Computed values

Within r²SCAN+rVV10, Ta₅VRhSb (Pmm2, #25) is found to have a net magnetic moment μ of 0.19 μB per atom.
Within r²SCAN+SOC, VSn₂PtS₈ (P3̄m1, #164) (constrained to the VSn₂PtSe₈ lattice) is found to have a net magnetic moment μ of 0.08 μB per atom.
Within WC, NiMn (P4/mmm, #123) is found to have a net magnetic moment μ of 0.00 μB per atom.
Within DFT (PBEsol), NiSbO₂ (C222₁, #20) (in the ferromagnetic phase) is found to have a net magnetic moment μ of 0.26 μB per atom.
Within hybrid DFT (HSE06), HfMn₂Ni₉ (P4/mmm, #123) (+1.5% strain along the [100] axis, no transverse cell relaxation) is found to have a net magnetic moment μ of 1.04 μB per atom.
Within DFT (LDA), LaNiO₆Br (P312, #149) (uud spin arrangement) (remark: doubtful: this method may have relaxed the cell to another structure than the given one) is found to have a net magnetic moment μ of 0.00 μB per atom.
Within HSEsol, CsRbOsCl4Br2 (I-4m2) is found to have a net magnetic moment μ of 0.22 μB per atom.
Within DFT (PBEsol), Nb₂Fe₃ (I4/mmm, #139) is found to have a net magnetic moment μ of 0.88 μB per atom.
Fe₆InSi (P6̄m2, #187) was studied in MS2, where its net magnetic moment μ equals 1.66 μB per atom.
Within B3LYP, C₆H₂₃N₃NiO₇S (P1̄, #2) is found to have a net magnetic moment μ of 0.05 μB per atom.
Within DFT (PBEsol), Rb₂AgRuF₆ (Fm3̄m, #225) (constrained to the Rb₂KRuF₆ lattice) is found to have a net magnetic moment μ of 0.10 μB per atom.
Within rSCAN, MnPt3 (P4/mmm) (remark: not the ground state) is found to have a net magnetic moment μ of 1.12 μB per atom. As measured, MnPt3 (Pm-3m) has a saturation moment per atom of 1.01 μB.
HCoOCl (P6₃mc, #186) (parallel spins) was studied in DFT (PBEsol), where its net magnetic moment μ equals 0.75 μB per atom.
Within DFT (PBEsol), RbUF6 (R-3) is found to have a net magnetic moment μ of 0.12 μB per atom.
Within hybrid DFT (HSE06), ZrFeOs2B2 (Cmmm) (spins parallel) is found to have a net magnetic moment μ of 0.44 μB per atom.
Within DFT (r2SCAN), Fe₂Pt₂Ni₇ (C2/m, #12) is found to have a net magnetic moment μ of 1.06 μB per atom.